{"formula": "Mg2HfO4", "sg": "C2/m", "case": "biaxially strained by -1.5% in the (100) plane", "xc": "r²SCAN", "mean atomic volume [Å³/atom]": 12.6}
{"formula": "Li4NCl", "sg": "R-3m", "case": "biaxially strained by +0.5% in the (0001) plane", "xc": "LDA", "mean atomic volume [Å³/atom]": 12.0}
{"formula": "ZrTiSe4", "sg": "P2/m", "case": "-3% biaxial strain in the (100) plane", "observed": "unstrained ZrTiSe4 (P2/m): volume 23.13 Å³/atom (diffraction)", "xc": "vdW-DF2", "mean atomic volume [Å³/atom]": 25.8}
{"formula": "Ti2V3Fe", "sg": "R-3m", "xc": "HSE06", "mean atomic volume [Å³/atom]": 13.8}
{"formula": "Pd2CuZn", "sg": "C2/m", "xc": "PBEsol", "mean atomic volume [Å³/atom]": 13.5}
{"formula": "Ca3Al2Te6", "sg": "R3", "xc": "PET-OMAD-S (machine-learned potential)", "mean atomic volume [Å³/atom]": 36.7}
{"formula": "Pb2Sn2SeSTe2", "sg": "P2/m", "xc": "GAM", "mean atomic volume [Å³/atom]": 33.5}
{"formula": "BiSbTe3", "sg": "P2/m", "case": "under 1.5 GPa pressure", "xc": "HSE06+D3(BJ)", "mean atomic volume [Å³/atom]": 30.4}
{"formula": "BaIr2As2", "sg": "I4/mmm", "xc": "PET-OMat-S (machine-learned potential)", "mean atomic volume [Å³/atom]": 21.9}
{"formula": "BeCd2Se3", "sg": "P3m1", "xc": "r2SCAN+D3(BJ)-ATM", "mean atomic volume [Å³/atom]": 24.5}
{"formula": "HfZr3Zn2", "sg": "P4mm", "xc": "r²SCAN", "mean atomic volume [Å³/atom]": 20.2}
{"formula": "TaNb5Ru2", "sg": "I4/mmm", "xc": "PET-OMAD-S (machine-learned potential)", "mean atomic volume [Å³/atom]": 16.5}